Calculated properties

Mo2HfCN2 (P3m1) by PET-OMAD-S (machine-learned potential) => mean atomic volume 11 Å^3/atom
Fe2SeTe (P4mm), -3.6% biaxial strain in the (001) plane by rev-vdW-DF2 => strain perpendicular to the (001) plane 4.070 %
AlVO4 (Cmmm) by GGA-PBE => formation energy per atom -2.5 eV atom⁻¹
titanium monosilicide (Cmmm), biaxially strained by -4.5% in the (001) plane by GGA-PBEsol => lattice parameter a 3.458 Å, b 3.927 Å, cell parameter along the c axis 3.945 Å, crystal density 4.708 g cm⁻³, mean nearest-neighbour distance 2.616 Å, minimum first-shell distance around Ti 2.616 Å [experiment: unstrained TiSi (Pnma): density 4.21 g/cm³ (X-ray)]
PdPt5Ge3 (Amm2), at 4 GPa by GGA-PBE => mean atomic volume 16 Å^3/atom
PtCuAl4 (P4/mmm) by SevenNet-l3i5 (machine-learned potential) => mean atomic volume 17 Å^3/atom
LaGaAl2Sb4 (Cm) by r2SCAN meta-GGA => electronic DOS in a window of about ±0.2 eV centered on the Fermi energy 0.060 states/eV per atom
CdHgO2 (P4/mmm), biaxially strained by -1.5% in the (001) plane by GGA-PBE => mean atomic volume 14 Å^3/atom [experiment: unstrained CdHgO2 (C2/m): volume 15.04 Å³/atom (diffraction)]
MgHgZnS3 (P3m1), -2.4% biaxial strain parallel to (0001), zero out-of-plane strain by GGA-PBEsol (remark: doubtful) => mean clamped-ion dielectric constant 6.398, polarization-averaged long-wavelength refractive index 2.529
Ti3Mo3Al4 (Amm2) by GGA-PBEsol => lattice parameter a 3.345 Å, b 9.629 Å, cell parameter along the c axis 9.641 Å, crystal density 5.769 g cm⁻³, mean nearest-neighbour distance 2.539 Å, minimum first-shell distance around Ti 2.572 Å
HgMg2SeTe2 (I-4m2) by PBEsol+D3(BJ) => mean atomic volume 31 Å^3/atom
clinoenstatite-type magnesium metagermanate, at 6 GPa by GGA-PBE => computed minimum direct band gap 2.715 eV [experiment: MgGeO3 (Pbca) at ambient pressure: optical gap 5.68 eV (polycrystal, 295 K, diffuse reflectance)]
InAgO (P-42m) by MACE-MPA-0 (machine-learned potential) (remark: doubtful: it relaxed to a cell whose proportions differ from the given one's by over 8%) => mean atomic volume 21 Å^3/atom
Co3NiSi8 (C2/m), -3.6% strain along [001], no Poisson relaxation by GGA-PBE => electronic DOS in a window of about ±0.4 eV centered on the Fermi energy 0.265 states/eV per atom, strain energy 15.97 meV/atom, axial stress under uniaxial loading (tensile positive) -11.24 GPa
rutile nickel(II) fluoride by DFT-LDA (remark: without LO-TO splitting) => maximum zone-center phonon frequency (no LO-TO splitting) 515 1/cm
ZrTiVN3 (P-3m1), ordered P-3m1 structure with 0% unlike-atom pairs by optB88-vdW => computed band-gap energy 0.0 eV
CsCl-type rubidium iodide, at 1 GPa by GGA-PBE => mean atomic volume 42 Å^3/atom [experiment: RbI (Fm-3m) at ambient pressure: volume 49.21 Å³/atom (diffraction)]
CdI2-type platinum diselenide, biaxially strained by -2% in the (0001) plane by PBE+D3(BJ) => electronic DOS in a window of about ±0.2 eV centered on the Fermi energy 0.247 states/eV per atom, average v_F 4.566 10⁵ m/s, strain energy 9.808 meV/atom, average in-plane stress (tensile positive) -3.902 GPa
InAgHf2O6 (I-42m) by GGA-PBE => m_e* 0.29 m_e
gallium(III) telluride (Cc) by DFT-LDA (remark: doubtful) => m_e* 0.10 m_e [experiment: Ga2Te3 (α, cubic, F-43m): electron mass 0.39 m_e]
trigonal indium(III) sulfide (P-3m1), +2% biaxial strain parallel to (0001), zero out-of-plane strain by PBE+D3(BJ) => min. optical phonon freq. at Γ (imag. as negative) -105.9 1/cm
BaCa2F6 (P-3m1), lattice parameters set to SrCa2F6 values by HSE03 => computed band-gap energy 9.0 eV
Nb3Fe3Ga2C2 (P-4m2) by GGA-PBE => net magnetic moment μ 0.6 μB/atom
Zr2NbN3 (C2/m) by GGA-PBE => electronic DOS in a window of about ±0.4 eV centered on the Fermi energy 0.383 states/eV per atom, energy relative to the Immm ordering -2.337 meV/atom
Al4Te2SeS (P3m1), lattice parameters set to Ga4Te2SeS values by PBE+D3(BJ) => m_e* 0.42 m_e
Zr4TiN5 (C2/m), biaxially strained by -1.5% in the (001) plane by GGA-PBEsol => electronic DOS in a window of about ±0.2 eV centered on the Fermi energy 0.359 states/eV per atom
cubic barium stannate (Pm-3m), initial space group P4mm by HSE06@PBE => computed band-gap energy 2.5 eV [experiment: band gap 3.17 eV (cubic perovskite, single crystal, 5 K, optical absorption)]
LiFeF4 (I41/amd), at 5 GPa by GGA-PBE (remark: not the ground state) => highest spin magnetic moment among all atomic sites 3.825 μ_B
W2MoO9 (Cmmm) by PET-MAD-S 1.6 (machine-learned potential) (remark: without LO-TO splitting) => maximum zone-center phonon frequency (no LO-TO splitting) 929 1/cm
LiMnRhO4 (Imma) by PBE+U => highest spin magnetic moment among all atomic sites 3.264 μ_B
Fe2Co3Pt3 (P-4m2), uniaxial [001] strain of +2.4% by GGA-PBEsol => computed band-gap energy 0.0 eV
tin dioxide (P6222) by MS2 => mean atomic volume 23 Å^3/atom [experiment: SnO2 (P42/mnm): volume 11.92 Å³/atom (diffraction)]